Q: What does PBEsol give for PdPtTe2 (P2_1/m)?
A: The volume is 22.2 Å³ per atom.

Task: estimate the MACE-MPA-0 (machine-learned potential) result for GeHfO8SiSn (Imm2).
Answer: volume 10.7 Å³ per atom

Q: What does rev-vdW-DF2 give for a sheet of SnBiSbTe4 (P21/m) (1 layer)?
A: The electron affinity is 4.49 eV.

Q: What does PBEsol give for the (100) surface of RbZrFeAs2 (I-4m2) (8.4 Å film)?
A: The density of states within about 0.2 eV of the Fermi level is 0.611 states/eV per atom, the spin polarisation near the Fermi level is -69.85 % and the largest spin moment on one atom is 2.342 μB.

Q: What does revTPSS give for a (110)-oriented S4SnTi surface (Imma) (5.0 Å thin film)?
A: The calculated band gap is 0.87 eV.

Task: estimate the PBE result for Al5Cu2Rh5Ti2 (P4mm).
Answer: net magnetic moment 0.02 μB per atom

Task: estimate the PBE+D3(BJ) result for CdZn3O4 (Cm).
Answer: volume 13.2 Å³ per atom

Q: What does r²SCAN give for Au5Rb (P6/mmm) (remark: doubtful: the k-mesh, or the interpolation on it, may be too coarse)?
A: The lattice constant a is 5.898 Å, the lattice constant c is 4.407 Å, the density is 13.39 g/cm³, the mean distance to the nearest neighbour is 2.888 Å and the mean distance from Rb to its 18 nearest neighbours is 3.589 Å.
Experiment gives it a = 5.762, c = 4.442 Å (diffraction).